BiCu2Mg2Sb in P-4m2, #115 | PBEsol | near-Fermi-level density of states (DOS, window half-width ≈ 0.4 eV) 0.167 states/eV per atom | Voigt–Reuss–Hill shear modulus 35.01 GPa | aggregate Young's modulus Y (VRH) 89.87 GPa | elastic modulus C11 115.6 GPa | elastic modulus C12 43.02 GPa | elastic modulus C13 49.37 GPa
greenockite (CdS) | r2SCAN | calculated energy band gap 1.62 eV [observed: band gap = 2.58 eV (at 1.3 K)]
InScSe2 in C2/m | PET-MAD-S 1.6 (machine-learned potential) | volume 26.1 A^3/atom
Pt3Zn4 in R-3m | SevenNet-l3i5 (machine-learned potential) | volume 16.1 A^3/atom
F2O6P2Si in P-3, #147 | r2SCAN | electron band mass 0.54 m_e
Mg2Pd3Pt in Cmmm, #65, +0.75% (001) biaxial strain | LDA | near-Fermi-level density of states (DOS, window half-width ≈ 0.2 eV) 0.453 states/eV per atom
C4H20Cl6Ir2O6 in P-1 | rev-vdW-DF2 | calculated minimum vertical band gap 2.103 eV
C2N2Se2Sn in P-1, #2 | vdW-DF | calculated energy band gap 2.24 eV
Co3PdV2 in C2, #5 | PET-OMat-S (machine-learned potential) | volume 12.2 A^3/atom
AmBrO, nanosheet, both in-plane lattice constants changed by +2.25% | PBEsol+U | electron affinity χ 4.88 eV
r-BN in R3m, #160 | rVV10 | electron band mass 0.52 m_e
CdCu3O4 in Pm-3n | SevenNet-l3i5 (machine-learned potential) | formation enthalpy -0.65 eV/atom
C2Cr3MoNb in Cm, #8, uniaxial strain ∥ [001]: +1% | r2SCAN | distance from chromium to the furthest atom in its first coordination sphere 2.348 Å | mean strain normal to the load axis -0.326 %
Co3Ni2Pt6Rh in I4/mmm, #139 | LDA (VWN) | calculated energy band gap 0.00 eV
CrB-type BNb, +2.25% (001) biaxial strain | OFR2 | near-Fermi-level density of states (DOS, window half-width ≈ 0.2 eV) 0.261 states/eV per atom | mean Fermi velocity ⟨vF⟩ 5.577 10⁵ m/s | strain energy 19.10 meV/atom | avg. in-plane stress (+ = tension) 11.74 GPa
Xe in Fm-3m, at 4 GPa | optB88-vdW | calculated energy band gap 6.25 eV [observed: Xe (fcc, Fm-3m) at ambient pressure: band gap = 9.3 eV]
Fe2S3 in P-31c, #163 | PBEsol (remark: without LO-TO splitting) | highest optical phonon frequency at Γ 398 cm⁻¹
Mg3Nb2O8 in C2/m, #12 | HSE06 | calculated energy band gap 6.09 eV
C2N2Se3 in Pnma | r2SCAN+D3(BJ) | harmonic mean of the directional hole effective masses 1.349 m_e
VMnFeAl in F-43m | r2SCAN (remark: doubtful) | near-Fermi-level density of states (DOS, window half-width ≈ 0.2 eV) 0.822 states/eV per atom | mean Fermi velocity ⟨vF⟩ 2.611 10⁵ m/s | spin polarization ratio near the Fermi energy -27.49 % | largest atomic spin magnetic moment 3.293 μB
AgCoCu3 in R3m, #160, -2% (0001) biaxial strain | MACE-MPA-0 (machine-learned potential) | volume 12.8 A^3/atom
Al12Cu2LaSr in I4/mmm, #139 | AM05 | near-Fermi-level density of states (DOS, window half-width ≈ 0.4 eV) 0.294 states/eV per atom
S2Sn in R-3m, #166, at p = 4 GPa | HSE06+D3(BJ) | calculated energy band gap 1.93 eV [observed: S2Sn (berndtite, P-3m1) at ambient pressure: band gap = 2.1 eV]
AlCsS2 in C2/c, #15, uniaxial strain ∥ [010]: -2.25% | HSE06 | electron band mass 0.33 m_e
ClCrS in Pmmn, #59, +1% (001) biaxial strain | rev-vdW-DF2 (remark: doubtful: the gap is so narrow that the bands may be inverted) | harmonic mean of the directional hole effective masses 0.373 m_e
PdCuAu6 in I4/mmm | PET-OMat-S (machine-learned potential) | volume 16.9 A^3/atom
ClGdO4Sb2 in P4/mmm, #123 | PBEsol+SOC | calculated energy band gap 0.62 eV
KCO2H in Cmcm, +2% biaxial strain in the (100) plane | mBJ | absorption edge at α = 10 μm⁻¹ 7.373 eV | optical reflectance for 589 nm light 2.780 % | n at 589 nm 1.400 | k (589 nm) 0.000 | n at 193 nm 1.555 | k (193 nm) 0.000
S3SeSnV in Ima2, #46, +2% (001) biaxial strain | HSE03 (remark: doubtful: the cells may be in different spin or electronic states, so their differences needn't come from the stated change) | largest atomic spin magnetic moment 1.419 μB
FeNi2Te4 in C2/m, #12, +0.5% (100) biaxial strain | PBEsol | near-Fermi-level density of states (DOS, window half-width ≈ 0.2 eV) 0.811 states/eV per atom | spin polarization ratio near the Fermi energy -11.73 % | largest atomic spin magnetic moment 0.462 μB | strain energy 0.438 meV/atom | avg. in-plane stress (+ = tension) 0.738 GPa
ZrSi2 in Cmcm | PET-MAD-S 1.6 (machine-learned potential) | Voigt–Reuss–Hill shear modulus 92.47 GPa | aggregate Young's modulus Y (VRH) 220.7 GPa | isotropic Poisson ratio (VRH) 0.193 | longitudinal sound velocity vl (polycrystalline) 7.065 km s⁻¹ | polycrystalline transverse sound velocity 4.356 km s⁻¹ | Debye temperature derived from elastic moduli 559.3 K [observed: Young's modulus = 262.82 GPa (293 K), Poisson's ratio = 0.22, Debye temperature = 678 K]
MnNi7 in Cmmm, #65 | r2SCAN | magnetization M 1.04 μB/atom